crystal  symmetry  system  method  remark  V/N [Å^3/atom]  experiment
monoclinic TeAsI  No. 12  -  vdW-DF  -  37.1  -
monoclinic ZnCdHg4S2Se4  No. 8  (100) in-plane biaxial strain of +3%  PET-MAD-S 1.6 (machine-learned potential)  -  27.8  -
orthorhombic Ag2In2GaSn3  No. 21  (100) in-plane biaxial strain of +1%  PET-OMat-S (machine-learned potential)  doubtful: it relaxed to a cell whose proportions differ from the given one's by over 8%  24.2  -
Li2AlGaTe4  Pc  -  hybrid DFT (HSE06)  -  29.9  -
cubic Pt2Zn  No. 227  -  DFT (r2SCAN)  -  16.7  -
ScTaO4  P21  -  LAK  -  11.2  -
monoclinic lithium lutetium fluoride (LiLuF4)  No. 13  -  DFT (PBEsol)  -  11.3  -
chalcopyrite zinc germanium arsenide  -  +1.6% strain applied along the [100] axis  hybrid DFT (HSE06)  -  22.9  unstrained ZnGeAs2 (I-42d): volume 22.40 Å³/atom (diffraction)
cubic Sr2ZrRuO6  No. 225  -  LDA+U  -  12.6  -
orthorhombic Cs2MgZnAg2S4  No. 21  -  DFT (LDA)  -  24.4  -
orthorhombic MoPtGa  No. 65  -1% strain applied along the [100] axis  DFT (PBEsol)  -  15.0  -
tetragonal AgInGa5  No. 123  (110) in-plane biaxial strain of -1.2%  r²SCAN+SOC  -  19.7  -
MnGeO2  Cmc21  +1% biaxial strain in the (010) plane  r²SCAN+rVV10  -  13.4  -
L12 FePt3  No. 221  -  mBEEF  not the ground state  14.1  volume 14.42 Å³/atom (diffraction)
NiAs-type NbS  P63/mmc  started as NiAs type  DFT (r2SCAN)  -  15.6  volume 15.42 Å³/atom (diffraction)
rock-salt TaC  Fm-3m  -  DFT (r2SCAN)  -  11.1  volume 11.04 Å³/atom (diffraction)
triclinic Ca2LaRuO6  No. 2  -  DFT (PBEsol)  -  13.7  -
tetragonal Zr2NbSb  No. 123  -  DFT (PBEsol)  -  20.4  -
orthorhombic NiCuPTe2  No. 36  -  DFT (r2SCAN)  -  20.1  -
RbLiCrO4  P31c  -  PET-MAD-S 1.6 (machine-learned potential)  -  16.3  RbLiCrO4 (P63): volume 16.89 Å³/atom (diffraction)
rhombohedral Mg5Hg2Se3Te4  No. 160  -  DFT (PBEsol)  -  30.6  -
hexagonal FeCo3Ni3  No. 176  (0001) in-plane biaxial strain of -1.2%  DFT (PBEsol)  -  10.3  -
orthorhombic Y3Cu4Ge4  No. 71  -  DFT (PBEsol)  -  17.1  -
tetragonal CoNi4  No. 87  -  DFT (PBEsol)  -  10.4  -
orthorhombic TiCo2CuAl2  No. 38  -  DFT (PBEsol)  -  12.2  -
LiScHf2O6  R3  -  SevenNet-0+D3(BJ) (machine-learned potential)  -  11.7  -
trigonal PtTl2F6  No. 164  -3% strain applied along the [1-100] axis  DFT (r2SCAN)  -  16.1  -
C4H7I2NS2  Cc  -  DFT (r2SCAN)  -  15.9  volume 15.58 Å³/atom (293 K, diffraction)
rhombohedral Ir4Fe  No. 166  -  N12  -  13.6  -
monoclinic Ga4NAs3  No. 8  5 GPa  GFN1-xTB (tight binding)  -  19.5  -
hexagonal boron monoselenide (BSe)  No. 194  -  r²SCAN+rVV10  -  13.3  -
tetragonal V3B2  No. 127  (001) in-plane biaxial strain of +0.8%  DFT (PBEsol)  -  9.8  unstrained V3B2 (P4/mbm): volume 10.02 Å³/atom (diffraction)